ZrSe3 (zirconium triselenide) (P21/m)
functional: rev-vdW-DF2
atomic volume: 23.8 Å^3/atom
experiment: volume 23.89 Å³/atom (diffraction)

TiMoCu6 (Pmm2)
functional: AM05
atomic volume: 12.2 Å^3/atom

CuRuCoNi (F-43m)
functional: PBEsol
average DOS within approximately ±0.2 eV of the Fermi level: 1.424 states/eV per atom
Fermi velocity averaged over the Fermi surface: 1.406 10⁵ m/s
largest on-site spin moment: 1.854 μ_B

Cd5Zn5S2Te8 (Cm), ε_biax = +2% in the (100) plane
functional: PBEsol
directional harmonic mean hole mass ⟨1/m_h*⟩⁻¹: 0.181 m_0
E(ε) − E(0): 6.080 meV/atom
half-trace of the in-plane stress tensor (compression negative): 1.640 GPa

GaAl2Sb3 (P3m1), ε_[0001] = -2.4%, uniaxial
functional: PBE
E(ε) − E(0): 4.941 meV/atom
uniaxial normal stress (compression negative): -2.147 GPa

SrBaZr2O6 (P4/mmm), shear strain of +6.75% between the [001] and [100] directions
functional: PBEsol
effective mass of electrons: 0.48 m_0

CrMnB8 (C2/m), under uniaxial strain of +2.4% in the [100] direction, other dimensions fixed
functional: PBE
⟨d_NN⟩: 1.811 Å
shortest B nearest-neighbour distance: 1.739 Å
first-shell B bond distance (max.): 2.235 Å

orthorhombic zinc silicon nitride (Pna21), ε_biax = +0.5% in the (001) plane
functional: r²SCAN
effective mass of electrons: 0.34 m_0

Al4SbAs3 (P-43m)
functional: PET-OMat-S (machine-learned potential)
bulk modulus: 62 GPa

W2CoNi (P4/mmm)
functional: LAK
remark: not the ground state
average DOS within approximately ±0.2 eV of the Fermi level: 0.746 states/eV per atom
spin polarization near the Fermi level: 13.06 %
largest on-site spin moment: 1.773 μ_B

Ag6STeCl2 (C2)
functional: PET-OMat-S (machine-learned potential)
formation energy from the elements: -0.26 eV/atom

Nb (Fm-3m)
functional: GFN1-xTB (tight binding)
total energy with respect to the body-centered cubic phase: 158.5 meV/atom